Calculated properties

r2SCAN predicts that Ni₃Li₂F₁₂ (space group R3̄) has a calculated least direct gap of 1.23 eV.

PBE gives Fe₂BaO₄ (space group P6₃22) a density of 4.57 g/cm³, an energy above competing phases of -72 meV/atom and a cohesive energy of 5.30 eV/atom. Experimentally, Fe2BaO4 (hexagonal, P63/mmc) has a density of 4.78 g/cm³ (298 K, X-ray).

r2SCAN predicts that MgGeB₂O₆ (space group R3̄) has a volume of 9 Å³/atom.

r2SCAN predicts that CsAlS₂O₈ (space group P3̄) has a density of 3.33 g/cm³, an energy above competing phases of -40 meV/atom and a cohesive energy of 4.81 eV/atom.

r2SCAN+rVV10 gives MoCoCl₅ (space group P4/n) a net moment of 0.0 μB/atom.

r2SCAN+rVV10 predicts that ordered B₂Se₁.₅S₁.₅ (space group P6₃/m) has a density of 2.71 g/cm³, an energy above competing phases of 55 meV/atom and a cohesive energy of 4.54 eV/atom.

PBE gives PdHgCs₂Cl₆ (space group I4/mmm) a volume of 32 Å³/atom. When it is measured, the volume is 30.03 Å³/atom (diffraction).

r2SCAN gives OsPbF₆ (space group P1̄) an energy of formation of -2.1 eV/atom.

r2SCAN+rVV10 gives Sn2P2S6 (space group P21/c) a density of 3.55 g/cm³, an energy above competing phases of -23 meV/atom and a cohesive energy of 3.67 eV/atom. When Sn2P2S6 (monoclinic, second modification) is measured, the density is 3.6 g/cm³.

r2SCAN+rVV10 gives ScLiCs₂Cl₆ (space group Fm3̄m) an energy of formation of -2.5 eV/atom.

a fit to the RPA's screening (on r2SCAN's bands) predicts that Ca3AsCl3 (space group Pm-3m) has an inverse range of the screening of 1.21 Å⁻¹.

HSEsol predicts that Mg₂BaLi₃Sb₃ (space group P4̄m2) has a volume of 25 Å³/atom.

r2SCAN gives AlPd₂LiO₆ (space group C2/m) a volume of 11 Å³/atom.

PBE predicts that Be₉Ni₈Tm₂ (space group R3̄m) (remark: 4f moments left out) has a net moment of 0.0 μB/atom.

r2SCAN+U predicts that CrZn₂O₄ (space group Fd3̄m) has a density of 5.64 g/cm³ and an energy above competing phases of 134 meV/atom.

PBE+U gives CsMnO₄Te (space group C2/m) a largest atomic moment of 3.28 μB, a magnetisation of 0.00 T and a lead of parallel spins over the best other order of -23 meV per magnetic atom.

r2SCAN+rVV10 predicts that T′-phase CuLa₂O₄ has a largest atomic moment of 0.48 μB, a magnetisation of 0.00 T and a lead of parallel spins over the best other order of -41 meV per magnetic atom. Measurements on CuLa2O4 (Cmce) find an ordered moment of 0.5 μB (for Cu, neutron diffraction).

r2SCAN+U gives CrGaSr₂O₅ (space group Ima2) a net moment of 0.0 μB/atom.

r2SCAN predicts that Co₆MgB₆ (space group Cmmm) has a volume of 9 Å³/atom.

r2SCAN+U gives NiZnRbF₆ (space group Imma) a density of 4.14 g/cm³.

G0W0 with the Bethe-Salpeter equation (from r2SCAN) gives K₂H₄S₃O₁₂ (space group Fdd2) a calculated optical gap by G0W0 and the Bethe-Salpeter equation of 8.09 eV, an energy of the lowest direct exciton by G0W0 and the Bethe-Salpeter equation of 8.09 eV and a calculated binding energy of the exciton that the optical gap counts of 1.47 eV.

r2SCAN predicts that Lu2Ni6Zn11 (space group R-3m) (no spin) has a volume of 14 Å³/atom.

r2SCAN+D4 gives Nb₂HfBr₆ (space group P1) (no spin) a calculated band gap of 0.9 eV.

PBE gives YPd2Al3 (space group P6/mmm) a net moment of 0.0 μB/atom.